Computed values

Li2RaGeSe4 (I-42m) by DD-RSH-CAM -> computed widest gap near the Fermi level 2.909 eV, computed gap between filled and empty levels 2.909 eV
OsCd2C6N6 (P-31m), neutral vacancy on the cadmium sublattice, 30-site supercell by GGA-PBEsol -> computed widest gap near the Fermi level 2.402 eV, computed gap between filled and empty levels 0.000 eV
KAgCO3 (Ibca), sulfur replacing oxygen (4-fold site), sublattice concentration 1/12 by DD-r2SCANH -> computed widest gap near the Fermi level 5.323 eV, computed gap between filled and empty levels 5.323 eV
BaAu2SnS4 (I222), chlorine replacing sulfur, sublattice concentration 1/16 by GGA-PBEsol -> computed widest gap near the Fermi level 0.569 eV, computed gap between filled and empty levels 0.020 eV
Ga2Al4P3As3 (Pm), tellurium replacing arsenic (site 3 of 3), sublattice concentration 1/6 by r²SCAN -> computed widest gap near the Fermi level 1.744 eV, computed gap between filled and empty levels 0.000 eV
Mg2SiO4 (Cmc21), Ru substituting for Si, 1 in 6 by BLYP (remark: doubtful) -> computed widest gap near the Fermi level 1.915 eV [lab value: undoped Mg2SiO4 (Pnma): optical gap 8.4 eV (optical absorption and reflectivity)]
Hg2Zn4S3Se3 (P1), neutral S interstitial, 24-atom cell by HSE -> computed widest gap near the Fermi level 1.543 eV, computed gap between filled and empty levels 1.543 eV
FrNa2Cu3P2 (R-3m), barium replacing francium, sublattice concentration 1/4 by r2SCAN+SOC -> computed widest gap near the Fermi level 0.368 eV, computed gap between filled and empty levels 0.000 eV
BeO (P42/mnm), phosphorus replacing oxygen, sublattice concentration 1/16 by LC-ωPBE (remark: doubtful) -> computed widest gap near the Fermi level 7.687 eV [lab value: undoped BeO (P63mc): band gap 10.5 eV]
Ga5PAs2Sb2 (I-4m2), neutral Sb-on-As antisite, 30-atom cell by DD-RSH-CAM -> computed widest gap near the Fermi level 0.817 eV, computed gap between filled and empty levels 0.817 eV
Y2ZnO4 (C2/m) by TASK -> computed widest gap near the Fermi level 4.842 eV, computed gap between filled and empty levels 4.842 eV
In5GaP3As3 (Cm) by HSE -> computed widest gap near the Fermi level 0.903 eV, computed gap between filled and empty levels 0.903 eV
LaTl5S4 (P-1) by HLE17 -> computed widest gap near the Fermi level 1.453 eV, computed gap between filled and empty levels 1.453 eV
Sb2SSeTe, neutral selenium-on-sulfur antisite defect (site 2 of 2) in a sheet, 20-site supercell by r²SCAN -> computed widest gap near the Fermi level 0.661 eV, computed gap between filled and empty levels 0.661 eV
HfZr2S6 (R-3), tin replacing hafnium, sublattice concentration 1/4 by DSH -> computed widest gap near the Fermi level 1.713 eV, computed gap between filled and empty levels 1.713 eV
AgAlS2 (P3m1), tin replacing aluminum, sublattice concentration 1/9 by r2SCAN+rVV10 -> computed widest gap near the Fermi level 1.437 eV, computed gap between filled and empty levels 0.000 eV [lab value: AgAlS2 (I-42d): band gap 3.19 eV (the energy of the direct band-edge exciton, at 300 K, by thermoreflectance spectroscopy, on a single crystal)]